Simulation summary

orthorhombic HfTiO₄ [Pmn2₁, #31], shear strain of +2.25% between the [001] and [010] directions by PBE -> mean distance to the nearest neighbour 1.898 Å, shortest distance from O to its first shell of neighbours 1.799 Å, longest distance from O to its first shell of neighbours 2.092 Å
orthorhombic Ag₃Cu₂NiSn₂ [Pmm2, #25], -1.5% isotropic strain within the (010) plane by PBEsol -> density of states within about 0.2 eV of the Fermi level 0.348 states/eV per atom, mean in-plane stress, positive in tension -2.461 GPa
tetragonal InCuH₂O₂ [P-4m2, #115], under an applied pressure of 8 GPa by r²SCAN+rVV10 -> density of states within about 0.2 eV of the Fermi level 0.073 states/eV per atom
tetragonal Ba₂ZnN₂ [I4/mmm, #139], -2% isotropic strain within the (100) plane by LDA -> volume 20.7 Å³ per atom [measured: unstrained Ba2ZnN2 (I4/mmm): volume = 22.51 Å³/atom (diffraction)]
monoclinic Ga₂Al₄As₃Sb₃ [Cm, #8], +1.5% isotropic strain within the (100) plane by PET-OMAD-S (machine-learned potential) -> volume 26.1 Å³ per atom
orthorhombic In₄B₄As₃Sb₅ [Pmm2, #25] by PBEsol -> energy of formation 0.35 eV per atom
CuPt-ordered InGaP₂ [R3m, #160], under an applied pressure of 1 GPa by PBEsol -> lattice constant a 3.980 Å, lattice constant c 19.60 Å, density 4.567 g/cm³, mean distance to the nearest neighbour 2.392 Å, shortest distance from P to its first shell of neighbours 2.338 Å, longest distance from P to its first shell of neighbours 2.530 Å
orthorhombic TaTiSi₄ [F222, #22] by PBEsol -> energy of formation -0.62 eV per atom
monoclinic Y₂ScNbO₇ [Cm, #8], +2.4% isotropic strain within the (010) plane by PET-OMAD-S (machine-learned potential) -> volume 15.8 Å³ per atom
tetragonal CoNiCu [I4mm, #107], ε_[110] = +1%, uniaxial by PBEsol -> volume 10.7 Å³ per atom
monoclinic Ni₂Pt₂GeSi₃ [Pm, #6], ε_[010] = +1.6%, uniaxial by RPBE -> energy relative to the unstrained cell 1.243 meV/atom, uniaxial stress, positive in tension 1.654 GPa
hexagonal TiV₄C₃ [P6₃/mmc, #194], under an applied pressure of 5 GPa by r2SCAN -> volume 10.5 Å³ per atom
rock-salt CrN [Fm-3m] by WC (remark: not the ground state) -> density of states within about 0.2 eV of the Fermi level 1.172 states/eV per atom, mean Fermi velocity 2.473 10⁵ m/s, spin polarisation near the Fermi level 56.94 %, largest spin moment on one atom 1.775 μB [measured: ordered moment = 2.4 μB (for Cr, in the orthorhombic phase below the Néel point, by neutron diffraction)]
trigonal LiGaSSe [P-3m1, #164] by PBE+D3(BJ) (remark: doubtful: the cell's symmetry or starting geometry may have kept it from a lower structure) -> density 3.679 g/cm³, mean distance to the nearest neighbour 2.444 Å, lattice constant a 3.598 Å, lattice constant c 15.12 Å, mean distance from the Li site to its 4 nearest neighbours 2.557 Å
monoclinic WMoS₂Se₂ [Pm, #6], -1% isotropic strain within the (001) plane by GFN1-xTB (tight binding) -> hole mass (harmonic mean over directions) 1.056 m_e, energy relative to the unstrained cell 2.233 meV/atom, mean in-plane stress, positive in tension -1.991 GPa
Y2ZnSe4 [Fd-3m] by HSE06@PBE -> calculated smallest direct gap 1.064 eV